First-principles data

* monoclinic ZnSnPSb (No. 9), point defect Si_P, x_Si = 10%: DFT-HSE06 theoretical max. energy gap near EF 0.850 eV, theoretical HOMO-LUMO energy gap ΔEHL 0.000 eV
* monoclinic Sn2BiSb3Te8 (No. 8): BEEF-vdW theoretical max. energy gap near EF 0.369 eV, theoretical HOMO-LUMO energy gap ΔEHL 0.369 eV
* Ga3BP4 (Amm2): DFT (LDA) theoretical max. energy gap near EF 0.801 eV, theoretical HOMO-LUMO energy gap ΔEHL 0.801 eV
* ordered Hf0.6Zr0.4S0.8Se1.2, point defect Sb_Hf (next to 6 Se) in a sheet, sublattice concentration 1/6: DFT-HSE06 theoretical max. energy gap near EF 0.857 eV, theoretical HOMO-LUMO energy gap ΔEHL 0.000 eV
* cubic CrAsTe (No. 198), point defect Te_As×, supercell size: 24 atoms: DD-r²SCANH theoretical max. energy gap near EF 0.749 eV, theoretical HOMO-LUMO energy gap ΔEHL 0.000 eV, net spin magnetization integrated over the cell 25 μ_B, maximum local spin moment 3.361 μ_B
* orthorhombic Cu2SiS3 (No. 36), point defect Br_S (next to 3 Cu and 1 Si), sublattice concentration 1/18: DSH theoretical max. energy gap near EF 1.297 eV, theoretical HOMO-LUMO energy gap ΔEHL 1.297 eV, net spin magnetization integrated over the cell 1 μ_B, maximum local spin moment 0.185 μ_B [experiment: undoped Cu2SiS3 (phase not stated): band gap 2.56 eV]
* monoclinic ordered Mg0.375Cd0.25Zn0.375O (No. 6), point defect Li_Zn (site 3 of 3), sublattice concentration 1/6: DFT-HSE06 theoretical max. energy gap near EF 2.330 eV, theoretical HOMO-LUMO energy gap ΔEHL 0.000 eV
* hexagonal Bi2Si3O9 (No. 176), point defect Rh_Si, sublattice concentration 1/6: DFT (LDA) (remark: doubtful) theoretical max. energy gap near EF 0.563 eV
* cubic Rb2CaZnF6 (No. 225), point defect V_F×, supercell size: 40 atoms: DFT-r2SCAN theoretical max. energy gap near EF 3.973 eV, theoretical HOMO-LUMO energy gap ΔEHL 1.169 eV
* CdGa2O4 (P-42m): DFT-HSE06 theoretical max. energy gap near EF 3.122 eV, theoretical HOMO-LUMO energy gap ΔEHL 3.122 eV [experiment: CdGa2O4 (Fd-3m): band gap 3.5 eV (powder, diffuse reflectance)]
* monoclinic Sr5CaO6 (No. 12), point defect Y_Sr (site 2 of 3), x_Y = 5%: DFT-HSE06 theoretical max. energy gap near EF 4.787 eV, theoretical HOMO-LUMO energy gap ΔEHL 0.000 eV
* triclinic Fe3Al2Si3 (No. 2), point defect Ga_Al (15-fold site), sublattice concentration 1/8: RS-DDH theoretical max. energy gap near EF 0.601 eV, theoretical HOMO-LUMO energy gap ΔEHL 0.601 eV [experiment: undoped Fe3Al2Si3 (P-1): band gap 0.18 eV (polycrystal, Arrhenius plot of resistivity)]
* tetragonal ordered Ba0.5Sr0.5AgTeF (No. 99), point defect Ca_Sr, sublattice concentration 1/4: r²SCAN+SOC theoretical max. energy gap near EF 1.686 eV, theoretical HOMO-LUMO energy gap ΔEHL 1.686 eV
* CaInGaF6 (P312), neutral Li interstitial, 27-atom cell: SCAN+rVV10 theoretical max. energy gap near EF 1.575 eV, theoretical HOMO-LUMO energy gap ΔEHL 0.938 eV
* monoclinic ScInGaN3 (No. 12): DD-r²SCANH theoretical max. energy gap near EF 2.774 eV, theoretical HOMO-LUMO energy gap ΔEHL 2.774 eV
* monoclinic Ba3WO6 (No. 12), point defect Sr_Ba (5-fold site), sublattice concentration 1/12: DD-r²SCANH theoretical max. energy gap near EF 4.995 eV, theoretical HOMO-LUMO energy gap ΔEHL 4.995 eV
* alpha-Cu3V2O8 (No. 2), point defect W_V, sublattice concentration 1/4: HISS (remark: doubtful) theoretical max. energy gap near EF 1.063 eV [experiment: undoped Cu3V2O8 (P-1): band gap 2.18 eV (powder, diffuse reflectance)]
* tetragonal Al2B3N5 (No. 119), point defect Ga_B (site 2 of 2), x_Ga = 6.67%: PBE0 theoretical max. energy gap near EF 4.573 eV, theoretical HOMO-LUMO energy gap ΔEHL 4.573 eV
* CaCr2Se4 (P2/m): DFT-HSE06 theoretical max. energy gap near EF 1.005 eV, theoretical HOMO-LUMO energy gap ΔEHL 1.005 eV, maximum local spin moment 3.185 μ_B
* monoclinic ordered MnClBr0.5I0.5 (No. 8), point defect Br_I×, supercell size: 24 atoms: DD-RSH-CAM theoretical max. energy gap near EF 4.610 eV, theoretical HOMO-LUMO energy gap ΔEHL 4.610 eV, net spin magnetization integrated over the cell 0.000 μ_B, maximum local spin moment 4.719 μ_B
* rhombohedral Na4AgI5 (No. 166), point defect K_Na (site 1 of 2), sublattice concentration 1/16: vdW-DF3-opt2 theoretical max. energy gap near EF 2.428 eV, theoretical HOMO-LUMO energy gap ΔEHL 2.428 eV
* wolframite-type ScNbO4 (P2/c), Pb substituting for Sc, 1 in 4: DFT-HSE06 (remark: doubtful) theoretical max. energy gap near EF 2.229 eV [experiment: ScNbO4 (P2/c): optical gap 4.8 eV (from a fit with excitons, not a Tauc plot, at room temperature, by diffuse reflectance, on a powder)]
* low-pressure Mg3BN3, point defect Te_Mg (4-fold site), sublattice concentration 1/18: DFT-HSE06 theoretical max. energy gap near EF 1.341 eV, theoretical HOMO-LUMO energy gap ΔEHL 1.341 eV
* Tl2ReCl6 (Fm-3m), O substituting for Cl, 1 in 24: DD-r²SCANH (remark: not the ground state; doubtful) theoretical max. energy gap near EF 2.705 eV, theoretical HOMO-LUMO energy gap ΔEHL 2.705 eV, net spin magnetization integrated over the cell 4.986 μ_B, maximum local spin moment 2.674 μ_B